Ruddlesden–Popper Ba3O7Sn2 by r2SCAN → pressure coefficient of the highest-frequency mode 7.4 cm-1/GPa, −d ln ω_max/d ln V 1.41, lowest mode Grüneisen constant from 50 cm-1 upwards 0.37, bulk modulus 125 GPa
Al7Cu16Er6 [Fm-3m, cubic] by r2SCAN → pressure coefficient of the highest-frequency mode 5.4 cm-1/GPa, −d ln ω_max/d ln V 1.71, bulk modulus 106 GPa
chalcopyrite CdSnAs2 [I-42d] by r2SCAN+rVV10 → pressure coefficient of the highest-frequency mode 5.6 cm-1/GPa, −d ln ω_max/d ln V 1.41, lowest mode Grüneisen constant from 50 cm-1 upwards -0.6, bulk modulus 58 GPa
Co3W [Pmmn, orthorhombic] by r2SCAN → pressure coefficient of the highest-frequency mode 2.1 cm-1/GPa, −d ln ω_max/d ln V 1.73, lowest mode Grüneisen constant from 50 cm-1 upwards 1.16, bulk modulus 235 GPa
marcasite-type RuSb2 [Pnnm] by r2SCAN → pressure coefficient of the highest-frequency mode 3.7 cm-1/GPa, −d ln ω_max/d ln V 1.90, lowest mode Grüneisen constant from 50 cm-1 upwards 0.5, bulk modulus 124 GPa
LaInTe2 [Amm2] by r2SCAN+rVV10 → pressure coefficient of the highest-frequency mode 3.6 cm-1/GPa, −d ln ω_max/d ln V 1.20, lowest mode Grüneisen constant from 50 cm-1 upwards 1.1, bulk modulus 52 GPa
half-Heusler TiNiSn [F-43m] by r2SCAN → pressure coefficient of the highest-frequency mode 3.5 cm-1/GPa, −d ln ω_max/d ln V 1.90, lowest mode Grüneisen constant from 50 cm-1 upwards 1.7, bulk modulus 137 GPa; vs expt.: bulk modulus = 124.9 GPa
tetragonal FOY by r2SCAN → pressure coefficient of the highest-frequency mode 4.0 cm-1/GPa, −d ln ω_max/d ln V 0.99, lowest mode Grüneisen constant from 50 cm-1 upwards 0.99, bulk modulus 136 GPa
BNi3 [Cmcm, orthorhombic] by r2SCAN → pressure coefficient of the highest-frequency mode 2.9 cm-1/GPa, −d ln ω_max/d ln V 1.15, lowest mode Grüneisen constant from 50 cm-1 upwards 1.1, bulk modulus 240 GPa